{"compound": "KNaMg2Si4O10F2", "space_group": "C2/m", "system": "-4.5% uniaxial strain along [100], other dimensions held", "method": "HSE06", "calculated band gap [eV]": 7.42}
{"compound": "copper(I) chromite", "space_group": "Cmcm, orthorhombic", "method": "optB86b-vdW+U+SOC", "largest on-site spin moment [μB]": 2.849, "maximum on-site orbital magnetic moment (absolute value) [μB]": 0.034, "experiment": "CuCrO2 (R-3m): ordered moment 2.8 μB (for Cr, give or take 0.2, the largest moment of an elliptical helix, at 5 K, by neutron diffraction, on a single crystal)"}
{"compound": "BaSrCaWO6", "space_group": "Cm", "method": "HSE06", "remark": "doubtful: the cell and its end members may not have kept one structure", "ΔH_mix relative to Ba₂CaWO₆ (C2/m) and Sr₂CaWO₆ (C2/m) [meV/atom]": 7.892}
{"compound": "HgBe₄S₅ (mercury beryllium sulfide)", "space_group": "I-4m2, tetragonal", "system": "ε_[110] = -2%, uniaxial", "method": "r2SCAN", "remark": "without LO-TO splitting", "highest-frequency Γ mode without LO–TO splitting [1/cm]": 645}
{"compound": "Y₂OsAgC (yttrium osmium silver carbide)", "space_group": "P4/mmm, tetragonal", "method": "r2SCAN", "lowest zone-center optical phonon frequency (negative if imaginary) [1/cm]": 49.98}
{"compound": "ZnNaSeH", "space_group": "R-3m, rhombohedral", "system": "(11-20) plane strained biaxially by -0.75%", "method": "HSE06", "calculated band gap [eV]": 3.30}
{"compound": "Na₅InO₄ (sodium indium oxide)", "space_group": "P2/m, monoclinic", "method": "PBEsol", "effective mass of electrons [m₀]": 0.26}
{"compound": "alpha-PbO2-type GeO2", "space_group": "Pbcn", "system": "-0.75% biaxial strain in the (001) plane", "method": "PET-MAD-S 1.6+D3(BJ) (machine-learned potential)", "volume [Å³ per atom]": 9.0, "experiment": "unstrained GeO2 (P42/mnm): volume 9.26 Å³/atom (diffraction)"}
{"compound": "Ca-Cd compound Ca₃Cd₂", "space_group": "P-3m1, trigonal", "method": "PET-MAD-S 1.6 (machine-learned potential)", "lowest zone-center optical phonon frequency (negative if imaginary) [1/cm]": 72.36}
{"compound": "K₂CdO₂ (potassium cadmium oxide)", "space_group": "I4/mmm, tetragonal", "method": "LDA", "volume [Å³ per atom]": 19.4, "experiment": "K2CdO2 (Pbcn): volume 19.20 Å³/atom (diffraction)"}
{"compound": "Sr-Ta-Ir-Al compound SrTaIr₂Al", "space_group": "I-4m2, tetragonal", "method": "PBEsol", "room-temperature resistivity [μΩ-cm]": 43.4}
{"compound": "rucklidgeite (Bi₂PbTe₄)", "method": "DD-r²SCANH", "calculated minimum direct band gap [eV]": 0.986}
{"compound": "Mg-Ti-Ta compound MgTiTa", "space_group": "P4/nmm, tetragonal", "method": "PBEsol+DMFT", "highest long-lived on-site d-electron moment in the paramagnetic (PM) phase [μB]": 0.189, "max. instantaneous d moment [μB]": 1.683, "effective mass enhancement": 1.119}
{"compound": "Zr2S3Se", "space_group": "C2/m", "method": "PET-MAD-S 1.6+D3(BJ) (machine-learned potential)", "enthalpy of formation [eV per atom]": -1.81}
{"compound": "gallium orthoniobate", "space_group": "F-43m, cubic", "method": "r²SCAN+D3(BJ)", "remark": "doubtful", "effective mass of electrons [m₀]": 0.81}
{"compound": "TbRu₂B₂ (terbium ruthenium boride)", "space_group": "I4/mmm, tetragonal", "method": "HSE06", "magnetic moment [μB per atom]": 1.22}
{"compound": "Ti4Pt4Ge3Si", "space_group": "Pmm2", "method": "r2SCAN", "enthalpy of formation [eV per atom]": -1.00}
{"compound": "Ti-Au-Cu compound TiAu₂Cu", "space_group": "P4/mmm, tetragonal", "method": "mBEEF", "volume [Å³ per atom]": 15.4}
{"compound": "L12-ordered PtFe₃", "method": "r2SCAN", "volume [Å³ per atom]": 13.1, "experiment": "volume 12.97 Å³/atom (diffraction)"}
{"compound": "BaCuSi (barium copper silicide)", "space_group": "P-6m2, hexagonal", "method": "r²SCAN+D3(BJ)", "volume [Å³ per atom]": 24.6}
{"compound": "Li₆PO₅I", "space_group": "F-43m, cubic", "method": "PBEsol", "Hill-averaged shear modulus GH [GPa]": 36.64, "aggregate Young's modulus Y (VRH) [GPa]": 91.50, "C11 [GPa]": 105.8, "C12 [GPa]": 38.15, "C44 [GPa]": 38.65}
{"compound": "HgTl₂PbCl₄ (mercury thallium lead chloride)", "space_group": "C2/m, monoclinic", "system": "(100) plane strained biaxially by -3%", "method": "r2SCAN", "lowest zone-center optical phonon frequency (negative if imaginary) [1/cm]": 22.55, "⟨ε∞⟩": 4.690, "long-wavelength index of refraction (isotropic average)": 2.166}
{"compound": "Mo3Rh2Co", "space_group": "P-6m2", "system": "at 4 GPa", "method": "mBEEF", "volume [Å³ per atom]": 13.6}
{"compound": "CdHgZn₂S₄ (cadmium mercury zinc sulfide)", "space_group": "Cm, monoclinic", "system": "ε_[010] = -1.5%, uniaxial", "method": "evGW0@r²SCAN", "calculated band gap [eV]": 2.14}
{"compound": "Mg2Sc2N2SO", "space_group": "I4/mmm", "method": "MACE-MPA-0 (machine-learned potential)", "remark": "doubtful: the cell and its end members may not have kept one structure", "ΔH_mix relative to MgScNO (P4/mmm) and MgScNS (P4/mmm) [meV/atom]": 50.97}
{"compound": "Ti-Zn-Bi compound TiZnBi", "space_group": "I4/mmm, tetragonal", "system": "+5.4% [110]/[001] shear strain", "method": "r2SCAN", "avg. NN distance rNN [Å]": 2.828, "minimum first-shell coordination distance d_min of Ti [Å]": 2.759, "longest Ti bond length in the first coordination shell [Å]": 3.027}
{"compound": "GaInPAs", "space_group": "Pmm2, orthorhombic", "method": "PBEsol+D3(BJ)", "remark": "doubtful: it includes the strain energy of another functional's geometry", "enthalpy of formation [eV per atom]": -0.20}
{"compound": "Bi₄Se₂S", "space_group": "R-3m, rhombohedral", "method": "GFN1-xTB (tight binding)", "compression modulus [GPa]": 80}
{"compound": "KNa2AuSe2", "space_group": "Pnnm", "method": "r2SCAN", "volume [Å³ per atom]": 26.8}
{"compound": "La-Ni-Cu compound LaNi₃Cu₂", "space_group": "P6/mmm, hexagonal", "system": "(0001) plane strained biaxially by +2.4%", "method": "PET-OMat-S (machine-learned potential)", "remark": "without LO-TO splitting", "highest-frequency Γ mode without LO–TO splitting [1/cm]": 284}
{"compound": "CsBiS₂ (cesium bismuth sulfide)", "space_group": "R3m, rhombohedral", "method": "r2SCAN", "effective mass of electrons [m₀]": 0.26}
{"compound": "Hf2ZrNi4Sb4", "space_group": "I-42m", "method": "PBEsol", "volume [Å³ per atom]": 19.5}